Computed values

formula  symmetry  system  method  remark  result  measured
Ac2ZnO4  Pnma  -  HSE  -  E_f -2.87 eV atom⁻¹  -
orthorhombic Ni4Nb2O9  Pbcn, no. 60  -  r2SCAN+U  -  density 5.90 g/cm^3; decomposition energy ΔE_d (compound minus competing phases) 12 meV atom⁻¹  -
PbSc2S4  Cmcm, no. 63  -  r2SCAN, harmonic  -  frequency of the lowest-lying optic mode at the Brillouin-zone centre (r²SCAN, imaginary taken as negative) -37 cm-1; largest vibrational wavenumber at the Brillouin-zone centre (r2SCAN, LO shift omitted) 355 cm-1; r2SCAN frequency of the softest cell-doubling mode (imaginary shown as negative) -27 cm-1; wavenumber of the largest imaginary mode at the r²SCAN level (written as negative, 0 if absent) -37 cm-1; maximum phonon wavenumber at the r2SCAN level 375 cm-1  -
NaSr4SiS4  I-4, no. 82  -  HSE  -  calculated E_g 2.43 eV  -
Nb4Mo10P7S14  P321  -  r2SCAN+rVV10  -  density 5.44 g/cm^3; decomposition energy ΔE_d (compound minus competing phases) 36 meV atom⁻¹; cohesive energy E_c 5.38 eV atom⁻¹; density of states at the Fermi energy 0.24 per eV per atom  -
Ta2Ru4SnGe (103) surface  I4_1/amd, no. 141  -  r²SCAN  -  workfunction 4.03 eV  -
C15 YbIr2  -  -  r²SCAN  -  cell volume per atom 17.7 A^3/atom  volume 17.42 Å³/atom (diffraction)
NaLaVO4  P4/nmm, no. 129  interstitial He  r²SCAN  -  binding energy of a single interstitial He atom -0.55 eV; V(host + one He atom) − V(host) 3.1 Å3; change in total cell magnetisation on addition of one helium atom 0.00 μB  -
Ti3Ga2N2 (10-13) surface  P-3m1, no. 164  -  r²SCAN  -  workfunction 3.76 eV  -
Co2As2TeSe  P2_1, no. 4  -  r2SCAN+rVV10  -  bulk modulus B_0 126 GPa  -
Li2Si2O3Se2  P2  -  r²SCAN  -  density 2.72 g/cm^3; decomposition energy ΔE_d (compound minus competing phases) 62 meV atom⁻¹; cohesive energy E_c 4.94 eV atom⁻¹  -
Cu2SiO3  P6_3/mmc, no. 194  -  HSE  -  calculated E_g 3.69 eV  -
Co2Ni2Pt  I4/mmm, no. 139  -  r²SCAN  -  E_f -0.01 eV atom⁻¹  -
In29Ir3O48  R-3  -  HSE  -  cell volume per atom 12.8 A^3/atom  -
lanthanum tantalate (010) surface  P2/c, no. 13  against: GaN  HSE06, as a correction to r2SCAN  -  ionisation energy calculated with HSE06 7.89 eV; depth of the HSE06 conduction band minimum below the vacuum level 2.32 eV  -
PrAsS  Pnma, no. 62  -  r2SCAN+rVV10  -  cell volume per atom 23.1 A^3/atom  -
Ca15BeO16  F-43m  -  r2SCAN0  -  magnetic moment 0.00 Bohr magnetons per atom  -
Cr6C5N  P-62m, no. 189  -  r²SCAN  -  shear modulus G 284 GPa; E 677 GPa  -
Na18MnV5Cl36  P2, no. 3  -  HSE  the magnetic order is undecided  largest atomic magnetic moment 3.75 μB; net magnetization 0.10 T; energy of the lowest non-ferromagnetic order relative to the ferromagnetic state 0.0 meV per magnetic atom  -
2H-LiNbS2 (0001) surface  -  against: TiO2  band alignment (HSE06, as a correction to r2SCAN+rVV10)  -  HSE06 conduction band offset at the most stable surface relative to rutile TiO2 4.29 eV; hole barrier height from rutile TiO2 (HSE06) -6.53 eV; lowest energy barrier for charge injection from rutile-phase TiO2 with the HSE06 hybrid functional -6.53 eV  -
Mg3Ti4GeO12  R-3  -  r²SCAN  -  density 3.85 g/cm^3; decomposition energy ΔE_d (compound minus competing phases) 29 meV atom⁻¹; cohesive energy E_c 6.13 eV atom⁻¹  -
WZ aluminum arsenide (10-10) surface  -  against: CdTe  HSE06, as a correction to r2SCAN+rVV10  -  ionisation energy calculated with HSE06 5.73 eV; depth of the HSE06 conduction band minimum below the vacuum level 3.34 eV  AlAs (F-43m): ionisation energy 6 eV; AlAs (zincblende, F-43m): electron affinity 3.5 eV (298 K)
Ga3PSe3  C2221  -  HSE  -  calculated E_g 2.12 eV  -
Ta2CSeS  P6_3mc, no. 186  -  r2SCAN+rVV10  -  cell volume per atom 16.4 A^3/atom  -